Computed values

crystal  space group  system  method  remark  result  experimental value
8H-SiC  P6_3mc, no. 186  (0001) biaxial strain, ε = +0.5%  GLLB-SC  -  computed smallest direct gap 4.106 eV  unstrained SiC (cubic, F-43m): smallest direct gap 6.0 eV (300 K)
Al7P2As3Sb2  R3m  -  r2SCAN meta-GGA  -  computed smallest direct gap 1.079 eV  -
F1 Se1 Zn1  C2, no. 5  (001) biaxial strain, ε = +0.8%  HSE06 hybrid DFT  -  computed smallest direct gap 2.956 eV; E_strain 0.465 meV atom⁻¹; average in-plane normal stress (+ tensile, − compressive) 0.405 GPa  -
yttrium scandium oxide (Y3ScO6)  R-3, no. 148  [11-20] axis strained uniaxially by +2%  r²SCAN+D3(BJ)  -  computed smallest direct gap 5.205 eV  -
CaCu2SiTe4  I-42m  -  HLE16  -  computed smallest direct gap 1.960 eV  -
LiNbO2  P63/mmc  +0.8% biaxial strain in the (11-20) plane  DFT (PBEsol)  -  computed smallest direct gap 1.582 eV  -
BN  F-43m  -1% uniaxial strain along [001]  ωB97X  -  computed smallest direct gap 15.76 eV  BN (hexagonal (layered), P63/mmc): smallest direct gap 6.42 eV (film, 300 K, photocurrent excitation spectroscopy)
cesium rubidium potassium fluoride (CsRb2KF4)  Imm2, no. 44  -  PBE0  -  computed smallest direct gap 7.477 eV  -
thallium scandium fluoride (TlScF6)  R-3, no. 148  -  AM05  -  computed smallest direct gap 4.202 eV  -
LaAlB2O6  R-3  -  r2SCAN meta-GGA  -  computed smallest direct gap 5.333 eV  -
CsRb2Ir3Te6  Cm  -  HSE06 hybrid DFT  -  computed smallest direct gap 1.719 eV  -
Ag1 Cu1 Se4 Si1 Zn1  I-4, no. 82  -  HSE12  -  computed smallest direct gap 2.310 eV; directional harmonic mean hole mass ⟨1/m_h*⟩⁻¹ 0.400 mₑ  -
Cd4PbS5  R3m  on the lattice of Cd4HgS5  revM06  -  computed smallest direct gap 3.567 eV  -
SnPbSeTe  Pmn21  -  HSE06 hybrid DFT  -  computed smallest direct gap 1.034 eV  -
tin oxide (SnO)  Pmn2_1, no. 31  (001) biaxial strain, ε_∥ = +2%, ε_⊥ = 0  HSE06 hybrid DFT  -  computed smallest direct gap 3.048 eV  unstrained SnO (P4/nmm): smallest direct gap 2.5 eV
magnesium silver chloride (MgAgCl3)  P-31m, no. 162  -  r2SCAN meta-GGA  -  computed smallest direct gap 3.746 eV  -
wurtzite SiGe  P63mc  +2.4% shear strain between [11-20] and [0001]  MN15-L  -  computed smallest direct gap 1.199 eV  -
Ag2 Ge1 S4 Zn1  I-42m, no. 121  -  vdW-DF2  doubtful: the gap is so narrow that the bands may be crossed or inverted  computed smallest direct gap 0.134 eV  band gap 2.5 eV (tetragonal)
magnesium cadmium telluride (MgCd4Te5)  R3m, no. 160  [1-100] axis strained uniaxially by +2.25%  DFT-LDA  -  computed smallest direct gap 0.791 eV  -
YSc2AlN4  R-3m  -1.6% biaxial strain in the (10-10) plane  M06-SX  -  computed smallest direct gap 2.577 eV  -
As1 Ga2 In2 P3  R3m, no. 160  -  DFT (PBEsol)  -  computed smallest direct gap 0.495 eV  -
magnesium tin nitride (MgSnN2)  I-42d, no. 122  [100] axis strained uniaxially by +2%  HLE16  -  computed smallest direct gap 1.775 eV  unstrained MgSnN2 (alloy, Fm-3m): band gap 2.3 eV
Be2SnGeP2As2  C2  -  HISS  -  computed smallest direct gap 1.883 eV  -
aluminum gallium nitride (AlGaN2)  Pmc2_1, no. 26  -  LC-ωPBE  -  computed smallest direct gap 9.839 eV  -